First-principles data

| Compound | Space group | Case | Theory | Remark | Result | expt. |
|---|---|---|---|---|---|---|
| Zr3PtSeS7 | - | isolated sheet | HSE06@PBE | - | ionization potential 6.7 eV | - |
| K3NaTe2O8 | P-3m1, trigonal | - | DFT (PBEsol) | - | volume 17 Å³/atom | - |
| K3MgCd2F9 | P-3m1, trigonal | - | PET-MAD-S 1.6 (machine-learned potential) | doubtful: the cell and its end members may not have kept one structure | energy of mixing from KMgF3 and KCdF3 in the Pm-3m structure -1.467 meV/atom | - |
| ordered PtCd0.5Zn0.5 | - | (110)-oriented film, approx. thickness 8 Å, In instead of the outermost Cd | DFT-LDA | - | work function 4.9 eV | - |
| B6P (boron subphosphide) | R-3m, rhombohedral | (0001) slab, 7.9 Å slab | HSE06 hybrid DFT | - | theoretical band gap 2.1 eV | bulk B6P (R-3m): band gap 3.3 eV (300 K, indirect) |
| InAlAsBi | R3m | Se substituting for Bi, 14.3% Se | BLYP | - | theoretical gap between filled and empty levels 0.000 eV | - |
| MgAg | R-3m, rhombohedral | (10-10) slab, 4.3 Å slab | DFT (PBEsol) | - | mean distance to the nearest neighbour 2.783 Å; distance between the film's outermost nuclei 3.056 Å; shortest distance between two atoms 2.774 Å | - |
| ordered Si0.5Ge0.5 | R-3m, rhombohedral | (11-20) slab, 5.9 Å film with H-terminated surfaces | rSCAN | - | electron affinity 3.2 eV | - |
| Mg4Si3GeN8 | P1, triclinic | - | GLLB-SC | - | theoretical band gap 6.4 eV | - |
| Ta | Im-3m | neutral Ta interstitial, 32-atom cell, from the pure elements | DFT (PBE) | doubtful: it includes the strain energy of another functional's geometry | formation energy 7.0 eV | - |
| SnGe2Te3 | Cm, monoclinic | neutral tellurium vacancy (V_Te) (site 3 of 3), 24-atom supercell, referenced to the pure elements | PET-MAD-S 1.6 (machine-learned potential) | - | formation energy 2.1 eV | - |
| α-PbO2-type germania | - | (010) slab, 10.8 Å slab | DFT (PBE) | - | ionization potential 7.7 eV | - |
| β-TaNO | P2_1/c, monoclinic | - | r2SCAN meta-GGA | - | lattice constant a 4.980 Å; lattice constant b 5.042 Å; lattice constant c 5.196 Å | a = 4.968, b = 5.037, c = 5.185 Å (powder, on the paper's own axes) |
| MoP (molybdenum phosphide) | P3m1, trigonal | neutral molybdenum vacancy (V_Mo), 36-atom simulation cell, P-rich chemical potentials | DFT (PBEsol) | - | formation energy 0.9 eV | - |
| hcp Zn | P63/mmc | - | DFT (PBEsol) | - | lattice constant a 2.635 Å; lattice constant c 4.636 Å; density 7.787 g/cm³; mean distance to the nearest neighbour 2.635 Å; shortest distance between two atoms 2.635 Å | a = 2.665, c = 4.946 Å (hexagonal), density 7.1 g/cm³ (hcp, 298 K) |
| Zn6Te5Se | P31m, trigonal | neutral zinc vacancy (V_Zn) (site 3 of 3), 36-atom supercell, referenced to the pure elements | r2SCAN meta-GGA | doubtful | formation energy 2.6 eV | - |
| Y4As2Se3 | P-6m2, hexagonal | - | TPSS | - | volume 28 Å³/atom | - |
| rock-salt silver(I) chloride | Fm-3m, cubic | - | DFT (PBE) | - | lattice constant a 5.605 Å; density 5.407 g/cm³; mean distance to the nearest neighbour 2.802 Å; shortest distance between two atoms 2.802 Å | a = 5.547 Å (sodium chloride structure), density 5.56 g/cm³ (cerargyrite, given as specific gravity) |
| TiMo3CN | Imm2, orthorhombic | (100) slab, 8.5 Å slab | DFT-LDA | - | density of states within about 0.2 eV of the Fermi level 0.792 states/eV per atom | - |
| MgZr2O5 | Cmcm | (001) surface, 10.4 Å film | DFT (PBE) | - | theoretical smallest direct gap 4.009 eV | - |
| W2MoSi6 | C222 | neutral Mo-on-W antisite, 36-atom cell, from the pure elements | MACE-MPA-0 (machine-learned potential) | - | formation energy -0.5 eV | - |
| wurtzite magnesium selenide | P6_3mc, hexagonal | (10-10) slab, 7.3 Å slab | PET-MAD-S 1.6 (machine-learned potential) | - | surface energy 0.5 J/m2 | - |
| Sr3CdIrO6 | R-3c, rhombohedral | - | DFT-LDA | - | largest spin moment on one atom 0.300 μB | - |
| Si2N2O | Cmc21 | (010) surface, 11.1 Å film | r2SCAN meta-GGA | - | mean distance to the nearest neighbour 1.646 Å; distance between the film's outermost nuclei 9.680 Å; shortest distance between two atoms 1.599 Å | - |
| rock-salt RbH | Fm-3m | neutral H interstitial, 32-atom cell | PBEsol+D3 | - | net spin moment of the cell 1 μB; largest spin moment on one atom 0.126 μB | - |
| 1T-platinum diselenide | - | neutral platinum vacancy (V_Pt), 27-atom simulation cell, Pt-rich chemical potentials | DFT (PBEsol) | doubtful: it includes the strain energy of another functional's geometry | formation energy 2.1 eV | - |
| ZnSiAsBi | R3m | - | PET-OMAD-S (machine-learned potential) | - | shear modulus (Hill average) 22.89 GPa; Young's modulus (Hill average) 59.47 GPa; elastic constant C11 99.91 GPa; elastic constant C12 41.42 GPa; elastic constant C13 21.78 GPa; elastic constant C33 81.04 GPa | - |
| InAl3As4 | I4/mmm | (100) surface, 8.1 Å film | DFT-LDA | - | density of states within about 0.2 eV of the Fermi level 0.557 states/eV per atom | - |
| BPS4 (boron thiophosphate) | I-4, tetragonal | (100) slab, 13.2 Å slab | r2SCAN meta-GGA | - | surface energy 0.6 J/m2 | - |
| BaGe3 | P63/mmc | - | DFT (PBEsol) | - | formation energy -0.4 eV/atom | - |
| tetragonal spinel lithium zinc niobate | - | neutral zinc vacancy (V_Zn), 28-atom supercell, referenced to the pure elements | MACE-MPA-0+D3(BJ) (machine-learned potential) | - | formation energy 5.1 eV | - |
| BiSbI6 | R3 | sheet, 1 layer | MACE-MPA-0+D3(BJ) (machine-learned potential) | - | cleavage energy 0.2 J/m2 | - |